First-principles data

| Crystal | Symmetry | Case | experiment | Theory | Remark | Highest phonon wavenumber at q = 0 (without LO–TO splitting) [1/cm] |
|---|---|---|---|---|---|---|
| cubic SrTiO3 | Pm-3m, #221 | +3% uniaxial strain along [001] | unstrained SrTiO3 (cubic perovskite, Pm-3m): highest zone-centre phonon = 544 cm⁻¹ (single crystal, 300 K, infrared ellipsometry) | PBE | without LO-TO splitting | 510 |
| orthorhombic PbTiO3 | Amm2, #38 | - | PbTiO3 (tetragonal perovskite, P4mm): highest zone-centre phonon = 626.8 cm⁻¹ (ceramic, 300 K, unpolarised Raman) | PBE | without LO-TO splitting | 594 |
| rocksalt CsI | - | +2% biaxial strain in the (111) plane | unstrained CsI (Pm-3m): highest zone-centre phonon = 63.7 cm⁻¹ (give or take 1.7) | PBEsol | without LO-TO splitting | 61 |
| CuGaCl4 | P2/m | - | - | PBE+D3(BJ) | without LO-TO splitting | 285 |
| cubic GeAl2O4 | Fd-3m, #227 | - | - | MACE-MPA-0 (machine-learned potential) | without LO-TO splitting | 684 |
| rhombohedral ordered Mg0.5Cd0.5Se | R3m, #160 | - | - | MACE-MPA-0 (machine-learned potential) | without LO-TO splitting | 266 |
| cubic BP | - | -0.5% uniaxial strain along [111] | unstrained BP (zinc blende, F-43m): highest zone-centre phonon = 794 cm⁻¹ (300 K, Raman scattering) | PBE+D3(BJ) | without LO-TO splitting | 828 |
| trigonal ordered Mg0.5Zn0.5O | P3m1, #156 | - | - | PBE | without LO-TO splitting | 516 |
| HfIrSi | P-62m | - | - | PBEsol | without LO-TO splitting | 403 |
| cubic MgSc2Al | Fm-3m, #225 | - | - | PBEsol | without LO-TO splitting | 284 |
| CsPbCl2Br perovskite | P4/mmm, #123 | - | - | PBEsol | without LO-TO splitting | 126 |
| trigonal ordered Sc0.5Ga0.5N | P3m1, #156 | on the lattice of InGaN2 | - | LDA | without LO-TO splitting | 597 |